First-principles data

| compound | space group | method | result | lab value |
|---|---|---|---|---|
| MgFe2O4 | Imma | DFT (LDA) | cell length a 5.693 angstrom; unit cell dimension b 5.896 angstrom; cell length c 8.052 angstrom | - |
| Co1 Cu2 S4 Sn1 | I-42m | BLYP | cell length a 5.533 angstrom; cell length c 10.999 angstrom | a = 5.399 Å (tetragonal) |
| Ca2Ge | Pnma | DFT-PBE | cell length a 7.671 angstrom; unit cell dimension b 4.856 angstrom; cell length c 9.084 angstrom | a = 7.734, b = 4.834, c = 9.069 Å (diffraction, on the paper's own axes) |
| CoSn-type RhPb | - | r²SCANh | cell length a 5.683 angstrom; cell length c 4.445 angstrom | a = 5.678, c = 4.428 Å (CoSn type, X-ray diffraction) |